{"compound": "8H-silicon carbide", "space_group": "#186", "system": "+1.5% [0001] uniaxial strain", "method": "DD-r2SCANH", "calculated VBM–CBM gap [eV]": 2.9, "lab value": "unstrained SiC (8H, P63mc): band gap = 2.86 eV (indirect, exciton gap)"}
{"compound": "ZrPtZnIn", "space_group": "Imm2", "method": "HSEsol", "electronic density of states near the Fermi level (within about 0.4 eV) [states/eV per atom]": 0.294}
{"compound": "Mo6PtIr", "space_group": "#200", "method": "PET-OMAD-S (machine-learned potential)", "shear modulus (VRH average) [GPa]": 96.39, "modulus of elasticity (Hill average) [GPa]": 258.8, "C11 [GPa]": 475.6, "C12 [GPa]": 172.9, "C44 [GPa]": 70.68, "Poisson's ratio νH in the Hill approximation": 0.343}
{"compound": "Gd3ScO", "space_group": "Pm-3m", "system": "-1.2% biaxial strain in the (001) plane", "method": "GGA-PBEsol", "remark": "not the ground state", "density [g/cm3]": 7.968, "mean nearest-neighbour distance [Å]": 2.593, "min. Gd–1NN distance [Å]": 2.384, "largest Gd–ligand distance in the first coordination shell [Å]": 2.441, "lattice strain Δd/d0 of the (001) planes [%]": 1.127}
{"compound": "LaAuZn", "space_group": "#187", "method": "WC", "electronic density of states near the Fermi level (within about 0.2 eV) [states/eV per atom]": 0.675, "mean Fermi velocity ⟨vF⟩ [10⁵ m/s]": 4.580}
{"compound": "CeNI", "space_group": "P4/nmm", "method": "rVV10", "wavenumber of the lowest-lying optical phonon at the Brillouin zone centre (negative if imaginary) [1/cm]": 58.20}
{"compound": "Mg2STe", "space_group": "#122", "system": "under 3 GPa", "method": "r2SCAN0", "cell volume per atom [Å³/atom]": 26}
{"compound": "CuAg", "space_group": "#187", "method": "LDA", "wavenumber of the lowest-lying optical phonon at the Brillouin zone centre (negative if imaginary) [1/cm]": 98.03}
{"compound": "Sr2IrCuC", "space_group": "#123", "method": "MACE-MPA-0 (machine-learned potential)", "bulk modulus K [GPa]": 58}
{"compound": "Ga5N4Sb", "space_group": "#119", "method": "GGA-PBEsol", "cell volume per atom [Å³/atom]": 14}
{"compound": "Zr5TaIr2", "space_group": "P-4m2", "method": "HSE06", "electronic density of states near the Fermi level (within about 0.2 eV) [states/eV per atom]": 0.885}
{"compound": "Rh2PtCu2Al3", "space_group": "#35", "method": "HSE12s", "remark": "doubtful: the k-mesh, or the interpolation on it, may be too coarse", "electronic density of states near the Fermi level (within about 0.2 eV) [states/eV per atom]": 0.271}
{"compound": "HfMoGe", "space_group": "#62", "system": "(100) biaxial strain, ε = +3%", "method": "GGA-PBEsol", "remark": "without LO-TO splitting", "highest phonon wavenumber at q = 0 (without LO–TO splitting) [1/cm]": 282}
{"compound": "CuInGeS4", "space_group": "#82", "system": "(100) biaxial strain, ε = +3%", "method": "GGA-PBEsol", "wavenumber of the lowest-lying optical phonon at the Brillouin zone centre (negative if imaginary) [1/cm]": 79.20}
{"compound": "CaRu2Al3", "space_group": "#123", "method": "r²SCAN", "wavenumber of the lowest-lying optical phonon at the Brillouin zone centre (negative if imaginary) [1/cm]": 99.85}
{"compound": "Pb4CGe3", "space_group": "P-4m2", "method": "PET-OMat-S (machine-learned potential)", "cell volume per atom [Å³/atom]": 30}
{"compound": "CsAgBr2", "space_group": "#129", "method": "r²SCAN", "cell volume per atom [Å³/atom]": 36, "lab value": "CsAgBr2 (Cmcm): volume = 33.86 Å³/atom (diffraction)"}
{"compound": "WMoSi2C4", "space_group": "#156", "system": "+1% [0001] uniaxial strain", "method": "r²SCAN", "remark": "without LO-TO splitting", "highest phonon wavenumber at q = 0 (without LO–TO splitting) [1/cm]": 808}
{"compound": "Ba3Lu4O9", "space_group": "#155", "system": "(0001) biaxial strain, ε∥ = +2%, ε⊥ = 0", "method": "HSE06", "calculated VBM–CBM gap [eV]": 4.5, "lab value": "unstrained Ba3Lu4O9 (R3): band gap = 5.64 eV (powder, diffuse reflectance)"}
{"compound": "magnesium titanate (MgTiO3)", "space_group": "#36", "method": "r2SCAN+D3(BJ)", "remark": "without LO-TO splitting", "highest phonon wavenumber at q = 0 (without LO–TO splitting) [1/cm]": 765, "lab value": "MgTiO3 (R-3): highest zone-centre phonon = 714 cm⁻¹ (powder, 293 K, Raman spectroscopy)"}
{"compound": "AlGa2BSb3As", "space_group": "#6", "method": "HSE06", "me* [m0]": 0.19}
{"compound": "Ti2VC3", "space_group": "Immm", "method": "HSE06", "θD from elastic constants [K]": 1011}
{"compound": "Hg2ZnTe3", "space_group": "Imm2", "method": "PBEsol+D3(BJ)", "calculated VBM–CBM gap [eV]": 0.0}
{"compound": "wolframite-type scandium tantalate", "space_group": "#13", "method": "HSE12s", "calculated VBM–CBM gap [eV]": 6.2}